DFT results

## LiZrPdIn (#216)
PBEsol+DMFT results
largest long-lived d-shell local moment in the paramagnetic state: 0.009 Bohr magnetons
largest instantaneous d-shell magnetic moment: 0.803 Bohr magnetons

## Cd$_3$Hg$_3$S$_2$Se$_4$ (#1)
Stillinger-Weber (force field) results
Hill-averaged shear modulus G$_H$: 26.87 GPa
VRH Young's modulus: 69.49 GPa
largest normal-mode wavenumber at the simulation cell's Brillouin-zone center: 352.2 cm-1
energy relative to the composition-weighted average of Cd$_3$SSe$_2$ and Hg$_3$SSe$_2$ in their Cc forms: 1.444 meV atom⁻¹
Poisson's ratio (Hill): 0.293
aggregate compressional wave velocity V$_P$: 3.679 km/s

## PtNiO2 (R-3m), (11-20) surface, 4.3 Å film
DFT (PBEsol) results
remark: not the ground state
density of states N(E) averaged over approximately E$_F$ ± 0.2 eV: 0.657 states/eV per atom
spin polarisation near the Fermi level: 1.30 %
highest spin moment of any atom: 0.839 Bohr magnetons

## HBiSe$_2$O$_6$ (#9), 2D sheet, 3-layer slab
rVV10 results
energy of cleavage: 0.45 J/m²

## CdSnO$_2$ (#6), neutral V$_{\mathrm{O}}$ defect (site 2 of 6), 24-atom supercell, referenced to the pure elements
r2SCAN+rVV10 results
ΔE$_f$: 3.49 eV

## WMoCuAl$_9$ (#149), neutral Cu$_{\mathrm{Al}}$ defect (site 1 of 4), 36-atom supercell, referenced to the pure elements
MACE-MPA-0 (machine-learned potential) results
ΔE$_f$: 0.27 eV

## Mg2Ge2PSbAs2 (C2)
PET-OMat-S (machine-learned potential) results
mean atomic volume: 26.3 Å³ per atom

## CaYPd$_4$Al$_2$ (#187), (11$\bar{2}$0) slab, 10.8 Å thick film
mBEEF results
calculated bandgap energy: 0.00 eV

## cubic boron arsenide
r2SCAN meta-GGA results
mean atomic volume: 13.7 Å³ per atom
experimental value: volume 13.63 Å³/atom (diffraction)

## YScAsTe (#160), (11$\bar{2}$0) slab, 6.0 Å thick film
r2SCAN meta-GGA results
density of states N(E) averaged over approximately E$_F$ ± 0.2 eV: 0.588 states/eV per atom

## Hf3ZrIn3 (P63/m), (0001) surface, 10.0 Å film
HSE06 hybrid DFT results
density of states N(E) averaged over approximately E$_F$ ± 0.2 eV: 0.696 states/eV per atom

## BaSn$_2$O$_3$ (#63)
SCAN results
ΔE$_f$: -2.01 eV per atom

## TiMo$_3$ (#225)
r2SCAN meta-GGA results
density ρ: 8.931 g cm⁻³
average nearest-neighbour interatomic distance: 2.727 angstrom
length of lattice vector a: 6.297 angstrom
average distance between Mo and its 8 nearest neighbours: 2.727 angstrom
average distance between Ti and its 8 nearest neighbours: 2.727 angstrom

## La$_2$Ir$_3$CuP$_4$ (#21)
r2SCAN meta-GGA results
density of states N(E) averaged over approximately E$_F$ ± 0.4 eV: 0.412 states/eV per atom

## Sc$_2$Zr$_3$TiNb$_2$C$_8$ (#12)
HSE06 hybrid DFT results
ΔE$_f$: -0.83 eV per atom

## Ba8La (I4/mmm)
DFT (PBEsol) results
density of states N(E) averaged over approximately E$_F$ ± 0.4 eV: 1.736 states/eV per atom

## La$_6$IrSn$_2$ (#189), (10$\bar{1}$0) slab, 14.7 Å thick film
HISS results
density of states N(E) averaged over approximately E$_F$ ± 0.2 eV: 0.816 states/eV per atom

## Ti$_4$VPd$_3$ (#123), (110) slab, 10.2 Å thick film
GAM results
remark: doubtful
density of states N(E) averaged over approximately E$_F$ ± 0.2 eV: 1.193 states/eV per atom
spin polarisation near the Fermi level: 13.48 %
highest spin moment of any atom: 1.911 Bohr magnetons

## Co$_3$PdNi$_2$ (#156), (11$\bar{2}$0) slab, 5.1 Å thick film
DFT (PBEsol) results
density of states N(E) averaged over approximately E$_F$ ± 0.2 eV: 1.254 states/eV per atom
spin polarisation near the Fermi level: -75.59 %
highest spin moment of any atom: 1.986 Bohr magnetons

## BaLaTe$_2$ (#166), Se$_{\mathrm{Te}}$ defect, 1 of 14 replaced
DFT-LDA results
remark: doubtful: it includes the strain energy of another functional's geometry
substitution energy E$_{sub}$: -0.59 eV

## Ta$_5$Mo$_4$Pt (#123), (101) slab, 6.3 Å thick film
DFT (PBEsol) results
electron work function: 3.79 eV

## BaOsBiO$_6$ (#149), neutral O$_{\mathrm{i}}$ defect, supercell of 27 atoms
DFT (PBEsol) results
density of states N(E) averaged over approximately E$_F$ ± 0.4 eV: 0.415 states/eV per atom
net spin magnetisation per cell: 0.000 Bohr magnetons
highest spin moment of any atom: 0.000 Bohr magnetons

## Ta2W2S7Te (P1), neutral W vacancy (5-fold site), 24-atom cell
r2SCAN meta-GGA results
density of states N(E) averaged over approximately E$_F$ ± 0.4 eV: 0.333 states/eV per atom

## Co$_3$Ga$_2$Al$_2$ (#166)
r2SCAN meta-GGA results
density of states N(E) averaged over approximately E$_F$ ± 0.2 eV: 0.691 states/eV per atom